Compound, Symmetry, System, expt., Method, Remark, Result
Ga₄MgSr, "P6̄m2, hexagonal", -, -, PBEsol, without LO-TO splitting, highest-frequency Γ mode without LO–TO splitting 208 cm⁻¹
zirconium disilicide, "Cmmm, orthorhombic", -, ZrSi2 (Cmcm): volume 16.79 Å³/atom (diffraction), MACE-MPA-0 (machine-learned potential), -, average volume per atom 17 Å³ per atom
YSc3P4, Pm-3m, -, -, vdW-DF3-opt1, -, Debye temperature from elastic constants 515.0 K
MoNaCsCl₆, "P312, trigonal", under biaxial strain of -2.4% in the (0001) plane, -, MACE-MPA-0 (machine-learned potential), -, energy relative to the unstrained structure 1.876 meV per atom; avg. in-plane stress (+ = tension) -0.380 GPa
GaFeIrSc, "F4̄3m, cubic", -, -, PBEsol, -, magnetic moment 0.2 μB per atom
Pd₂AuNi₅, "Cmmm, orthorhombic", -, -, PBEsol, -, average volume per atom 12 Å³ per atom
sodium triniobate, "C2/c, monoclinic", -, -, r²SCAN, -, electron band mass 1.48 m₀
IrTi₃Hf₂, "R3̄m, rhombohedral", -, -, revTPSS, -, calculated energy band gap 0.0 eV